Computed values

Compound  Symmetry  Case  expt.  Functional  Result
AlInZr2  P4/mmm, no. 123  biaxially strained by +1% in the (100) plane, cell otherwise fixed  -  PET-MAD-S 1.6 (machine-learned potential)  lowest zone-centre optic mode frequency (negative when imaginary) 94.84 cm⁻¹
O8Pb6Si  F-43m, no. 216  -  -  optB86b-vdW+U  average volume per atom 19.8 Å^3/atom
YPdAs  P63mc  -  -  PET-OMAD-S (machine-learned potential)  Hill shear modulus 44.45 GPa; VRH-averaged elastic modulus E 116.5 GPa; elastic tensor component C11 205.8 GPa; elastic tensor component C12 116.4 GPa; elastic tensor component C13 63.59 GPa; elastic tensor component C33 105.9 GPa
As2AuCs4Cu  C2/m, no. 12  uniaxial [100] strain of -1.5%  -  PET-MAD-S 1.6 (machine-learned potential)  elastic strain energy 0.595 meV atom⁻¹; σ_uniaxial (tensile > 0) -0.345 GPa
Ga2Ge2O8Sr  P-3, no. 147  -  Ga2Ge2O8Sr (P21/c): volume = 14.68 Å³/atom (diffraction)  PBEsol  average volume per atom 15.2 Å^3/atom
SrNiRuGe2  I-4m2  -  -  AM05  E_f -0.49 eV per atom
PbHgSSe  P3m1  -  -  LDA  conduction-band effective mass 0.17 m0
Mg3CdS3Se  Cm  -  -  HSE06  theoretical energy band gap 3.40 eV
HfW2O8  P-3m1  -  -  optB88-vdW  average volume per atom 16.1 Å^3/atom
Ga2CS  I-42d  on the lattice of Al2CS  -  HSE06  theoretical energy band gap 2.48 eV
BaSiSnZn2  I4mm, no. 107  -  -  optPBE-vdW  N(E) within ~0.2 eV of E_F 0.257 states/eV per atom
O6PbSr2Zr  Pm, no. 6  -  -  r2SCANh  average volume per atom 18.9 Å^3/atom